{"formula": "ZnSiN2 (zinc silicon nitride)", "sg": "P3m1", "case": "substitutional Ge on the N site (Ge_N) (next to 3 Si and 1 Zn), 1 out of 18", "xc": "r2SCAN+D3(BJ)", "remark": "doubtful: it includes the strain energy of another functional's geometry", "substitution energy [eV]": 4.66}
{"formula": "beta-TaNO", "sg": "P21/c", "case": "(001) surface, 7.6 Å film", "xc": "LDA", "surface energy σ [J/m^2]": 2.13}
{"formula": "HgTe2Zn", "sg": "R3m", "case": "(11-20) facet, film 6.7 angstroms in thickness", "xc": "MACE-MPA-0 (machine-learned potential)", "surface energy σ [J/m^2]": 0.13}
{"formula": "InGaNAs", "sg": "R3m", "case": "(11-20) surface, 3.7 Å film", "xc": "PBE", "theoretical energy gap [eV]": 1.23}
{"formula": "GePd2Si", "sg": "Pmc21", "case": "(010) facet, film 6.3 angstroms in thickness", "xc": "r²SCAN", "remark": "doubtful", "DOS within ~0.2 eV of EF [states/eV per atom]": 0.310}
{"formula": "SSe5Sn3", "sg": "P31m", "case": "neutral H interstitial (H_i), 27-atom cell, chemical potentials of the pure elements", "xc": "LDA", "remark": "doubtful: it includes the strain energy of another functional's geometry", "ΔEf [eV]": 0.06}
{"formula": "GeO8Sn3", "sg": "P2/m", "xc": "PBEsol", "mean Sn–neighbor distance (6 nearest neighbors) [angstrom]": 2.058}
{"formula": "NbS4Sn", "sg": "P3m1", "case": "neutral native S interstitial (S_i), 24-atom cell, chemical potentials of the pure elements", "xc": "LDA", "remark": "doubtful: it includes the strain energy of another functional's geometry", "ΔEf [eV]": 0.32}
{"formula": "antiperovskite Ca3OSn", "sg": "Pm-3m", "experiment": "volume = 22.59 Å³/atom (diffraction)", "xc": "LDA", "cell volume per atom [A^3/atom]": 21.0}
{"formula": "silver iodide-IV", "case": "2D sheet, 2L", "experiment": "bulk AgI (wurtzite, P63mc): band gap = 2.8 eV (300 K)", "xc": "HSE06", "theoretical minimum direct energy gap [eV]": 2.701}
{"formula": "C3Hf4N", "sg": "Pm-3m", "xc": "PET-OMAD-S (machine-learned potential)", "enthalpy of formation [eV per atom]": -1.31}
{"formula": "Fe2Ni2AsP", "sg": "R-3m", "case": "(11-20) surface, 3.7 Å film", "xc": "PW91", "DOS within ~0.2 eV of EF [states/eV per atom]": 0.567, "spin polarization near the Fermi level [%]": -33.33, "maximum spin magnetic moment on a single atom [Bohr magnetons]": 2.322}
{"formula": "Ag5Sr2Zn5", "sg": "P6mm", "case": "substitutional Pd on the Ag site (Pd_Ag) (6-fold site), 20% Pd doping", "xc": "PBE", "a-axis length [angstrom]": 5.722, "cell length c [angstrom]": 8.660, "doped-site bond distance d_avg, averaged over the 6 nearest neighbours [angstrom]": 2.751, "change in average atomic volume [%]": -1.720}
{"formula": "C2SiSn", "sg": "I-42d", "case": "(110) facet, film 10.1 angstroms in thickness", "xc": "HSE06@PBE", "IP [eV]": 5.61}
{"formula": "Cd3HgS2Se2", "sg": "Pmm2", "xc": "r²SCAN", "a-axis length [angstrom]": 4.265, "cell length b [angstrom]": 4.267, "cell length c [angstrom]": 12.01}
{"formula": "Ag2K4NbS8V", "sg": "F222", "xc": "r²SCAN", "density [g/cm³]": 2.961, "⟨dNN⟩ [angstrom]": 2.536, "a-axis length [angstrom]": 5.858, "cell length b [angstrom]": 13.15, "cell length c [angstrom]": 22.49, "mean V–neighbor distance (4 nearest neighbors) [angstrom]": 2.171}
{"formula": "C2Hf3N", "sg": "C2/m", "case": "(100) facet, film 20.5 angstroms in thickness", "xc": "PBEsol", "⟨dNN⟩ [angstrom]": 2.247, "separation of the film's two opposite outermost atomic planes [angstrom]": 18.34, "minimum atomic pair distance r_min [angstrom]": 2.165}
{"formula": "Al3As2GaPSb", "sg": "Amm2", "case": "neutral missing Al atom (v_Al) (next to 2 As, 1 P and 1 Sb), simulation box of 32 atoms", "xc": "PBE", "theoretical HOMO-LUMO gap [eV]": 0.000}
{"formula": "Zn2SnO4 (zinc orthostannate)", "sg": "Pbam", "xc": "PBE", "enthalpy of formation [eV per atom]": -1.47}
{"formula": "Ta2O5 (tantalum pentoxide)", "sg": "Pmmn", "case": "(010) facet, film 6.5 angstroms in thickness", "experiment": "Ta2O5 (phase not stated): electron affinity = 3.3 eV", "xc": "r²SCAN", "electron affinity [eV]": 3.50}
{"formula": "CdCl2 (cadmium chloride)", "case": "neutral missing Cl atom (v_Cl) in a sheet, simulation box of 36 atoms", "xc": "PBE", "remark": "doubtful", "electron affinity [eV]": 4.91}
{"formula": "In2CS", "sg": "P3m1", "case": "(11-20) surface, 7.6 Å film", "xc": "PBEsol", "IP [eV]": 4.98}
{"formula": "Mg3O5Zn2", "case": "film with its surfaces parallel to the (100) planes, film thickness ~13 Å, {211}-oriented with respect to the parent cubic axes, Cu in place of the outermost Zn", "xc": "PBEsol", "E_vac − EF [eV]": 5.77}
{"formula": "CeSi", "sg": "Pnma", "case": "(010) surface, 3.8 Å film", "xc": "PBEsol", "⟨dNN⟩ [angstrom]": 2.656, "separation of the film's two opposite outermost atomic planes [angstrom]": 2.017, "minimum atomic pair distance r_min [angstrom]": 2.360}
{"formula": "cubic potassium hexabromoplatinate(IV)", "case": "(111) facet, film 11.5 angstroms in thickness", "xc": "HSE06@PBE", "theoretical energy gap [eV]": 2.33}
{"formula": "HfTe2 (hafnium ditelluride)", "case": "neutral missing Te atom (v_Te) in a sheet, Te-rich environment, 36 atoms per supercell", "xc": "PBEsol", "ΔEf [eV]": 2.35}
{"formula": "3R-molybdenum ditelluride", "sg": "R3m", "case": "2D sheet, 2L", "experiment": "MoTe2 (P63/mmc): electron affinity = 4.14 eV (film, 5.6 nm, UPS valence edge combined with the Tauc gap)", "xc": "r2SCAN+rVV10", "remark": "doubtful", "electron affinity [eV]": 3.98}
{"formula": "Fe4Ni", "case": "(001) film, about 7 Å thick, with W for the outermost Fe", "xc": "r²SCAN", "magnetization M [μ_B/atom]": 1.27}
{"formula": "B3N2P", "sg": "P3m1", "case": "neutral missing B atom (v_B) (next to 3 N), simulation box of 24 atoms", "xc": "r²SCAN", "average displacement of first-nearest-neighbor atoms away from the defect site [angstrom]": 0.168, "largest displacement magnitude among host-lattice atoms [angstrom]": 0.192}
{"formula": "Ga5As4Sb", "sg": "Imm2", "xc": "GLLB-SC", "theoretical energy gap [eV]": 0.35}
{"formula": "InW", "sg": "Pm-3m", "xc": "LDA", "cell volume per atom [A^3/atom]": 17.2}
{"formula": "zinc-blende aluminum phosphide", "case": "(110) facet, film 11.6 angstroms in thickness", "xc": "PBEsol", "electron affinity [eV]": 4.57}